Hf3Ti2C [No. 194] / DFT-PBEsol / volume 17 Å³ per atom
Ta7W6Bi2 [No. 123] / DFT (r2SCAN) / volume 20 Å³ per atom
ordered Cd0.25Zn0.75O [No. 4] / DFT (r2SCAN) / volume 13 Å³ per atom
Hf2Bi [No. 129] / DFT (r2SCAN) / volume 25 Å³ per atom
ordered Hf0.25Ti0.75O2 [No. 21] / DFT (r2SCAN) / volume 12 Å³ per atom
InBi [No. 129] / r2SCAN+rVV10 / volume 30 Å³ per atom [experiment: volume = 29.88 Å³/atom (diffraction)]
Mg7Cd(TeO4)(SO4)7 [No. 1] / r2SCAN0 / volume 11 Å³ per atom
Mo2Co3Si Laves phase / DFT (r2SCAN) / volume 12 Å³ per atom